First-principles data

## AlFe$_{2}$Cr in P4/mmm, No. 123
DFT (r2SCAN) results
density of states within about 0.4 eV of the Fermi level: 0.702 states/eV per atom
spin polarisation near the Fermi level: 78.15 %
largest spin moment on one atom: 1.450 μB

## Pb$_{2}$CsCl$_{5}$ (100) in Immm, No. 71, 10.8 Å thick layer
HSEsol results
theoretical band gap: 4.06 eV
observed: bulk Pb2CsCl5 (tetragonal layered, I4/mcm): optical gap = 4.27 eV (optical absorption)

## NbRh4Al5 in P4/mmm, Ti substituting for Nb, 1 in 4
DFT (r2SCAN) results
density of states within about 0.4 eV of the Fermi level: 0.322 states/eV per atom

## B$_{4}$CO$_{4}$, (110) slab, film thickness ~12 Å, plane indexed on the ordered lattice
MVS results
electron affinity: 2.43 eV

## Rb3BiF6 in R3, neutral Rb vacancy (site 1 of 3), 30-atom cell
DFT (r2SCAN) results
net spin moment of the cell: 1 μB
largest spin moment on one atom: 0.182 μB

## Bi$_{2}$AlIn (110) in I$\bar{4}$2d, No. 122, 7.0 Å thick layer
DFT (r2SCAN) results
surface energy: 0.41 J/m2

## S3SbSi in R-3, No. 148
r2SCAN+D3(BJ) results
theoretical band gap: 1.05 eV

## famatinite Cu$_{3}$SbS$_{4}$ in I$\bar{4}$2m, No. 121, $\mathrm{N_{S}}$, 12.5% N doping
DFT (r2SCAN) results
density of states within about 0.4 eV of the Fermi level: 0.401 states/eV per atom

## 2H-MoSe2 in P63/mmc, Ru substituting for Mo, 1 in 8
r2SCAN+D3(BJ) results
net spin moment of the cell: 2 μB
largest spin moment on one atom: 0.693 μB

## Sr2Pd2Bi3 in C2/m, (100) surface, 10.6 Å film
PET-MAD-S 1.6 (machine-learned potential) results
surface energy: 0.43 J/m2

## Pt4Ni3Sn in I4/mmm, (100) surface, 5.8 Å film
DFT-PBEsol results
remark: doubtful
magnetic moment: 0.24 μB/atom

## 1T''-VTe$_{2}$, nanosheet, 1 monolayer
HSE03 results
remark: doubtful
work function: 5.46 eV
observed: VTe2 (P-3m1): work function = 4.7 eV (film, 1 layer, (001) face, 300 K, synchrotron photoemission)